First-principles data

* HfMoTi2O8 [C222]: PBEsol atomic volume 12.3 Å³/atom
* trigonal WMoN2 [P3m1], +1.5% (0001) biaxial strain: WC theoretical Eg 0.00 eV
* monoclinic TiVGeSi3 [C2], -1.6% uniaxial strain parallel to [001]: PBE atomic volume 13.8 Å³/atom
* breithauptite (NiSb) [P63/mmc], -1% uniaxial strain along [0001]: LAK atomic volume 18.0 Å³/atom; vs expt.: unstrained NiSb (P63/mmc): volume = 17.22 Å³/atom (diffraction)
* AlSb [F-43m]: PBEsol atomic volume 29.2 Å³/atom; vs expt.: volume = 28.86 Å³/atom (diffraction)
* orthorhombic cobalt monoboride [Pnma], +1.2% uniaxial strain parallel to [010]: PBE cell length a 5.149 angstrom, lattice parameter b 3.101 angstrom, length of lattice vector c 3.912 angstrom, density 7.416 g/cm³, ⟨dNN⟩ 1.968 angstrom, shortest center-to-vertex distance in the Co coordination polyhedron 2.076 angstrom; vs expt.: CoB (Pnma): a = 5.25, b = 3.042, c = 3.956 Å (powder X-ray diffraction, on the paper's own axes); unstrained CoB (Pnma): density = 7.25 g/cm³ (single crystal, 291 K, specific gravity)
* tetragonal Pb2TiSnO6 [P4mm], -1.2% uniaxial strain parallel to [001]: LDA hole conductivity effective mass (directional harmonic mean) 0.575 m_0, energy difference ΔE with respect to the unstrained lattice 0.848 meV atom⁻¹, uniaxial tensile stress (negative in compression) -1.529 GPa
* monoclinic ZrHf3O8 [Cm]: PBEsol electron band mass 0.62 m_0
* cubic BaSrRu2O6 [Fm-3m], -1.5% (111) biaxial strain: PBEsol D(E) averaged from about 0.2 eV below to about 0.2 eV above EF 0.555 states/eV per atom, electron spin polarization in an energy window around EF 6.82 %, largest local magnetic moment (spin contribution) 0.763 μB, energy difference ΔE with respect to the unstrained lattice 5.903 meV atom⁻¹, mean biaxial stress (tension positive) -4.783 GPa
* orthorhombic lead(II) titanate [Amm2], constrained to the PbZrO3 lattice: PBE ⟨dNN⟩ 1.977 angstrom, mean bond length between the Ti site and its 6 nearest neighbours 2.136 angstrom
* HfTi2Mo3N6 [P3m1], +0.8% biaxial strain in the (0001) plane: r²SCAN cell length a 2.933 angstrom, length of lattice vector c 16.63 angstrom, density 8.658 g/cm³, ⟨dNN⟩ 2.171 angstrom, shortest center-to-vertex distance in the Ti coordination polyhedron 2.116 angstrom, longest Ti–neighbour distance in the first coordination sphere 2.148 angstrom
* trigonal PbAlGeH [P3m1], [0001] axis strained by +3%, remaining dimensions unchanged: LDA (VWN) D(E) averaged from about 0.2 eV below to about 0.2 eV above EF 0.128 states/eV per atom